Computed values

| Crystal | Space group | System | experimental value | Method | Remark | Result |
|---|---|---|---|---|---|---|
| GaAl2N3 | P4/nmm | O substituting for N (next to 5 Al and 1 Ga), 1 in 24 | GaAl2N3 (alloy, P63mc): band gap 4.87 eV (film, optical transmittance and reflectance) | HSE06 | doubtful | calculated largest energy gap near the Fermi level 2.646 eV; total spin magnetic moment of the cell 0.000 Bohr magnetons; maximum local spin moment 0.000 Bohr magnetons |
| hafnium sulfide HfS3 | #11 | Te incorporated on the Hf sublattice, 1 of 8 replaced | undoped HfS3 (ZrSe3 type, P21/m): optical gap 1.95 eV (diffuse reflectance spectroscopy) | HSE06+D3 | - | calculated largest energy gap near the Fermi level 1.954 eV; calculated HOMO-LUMO gap 1.954 eV |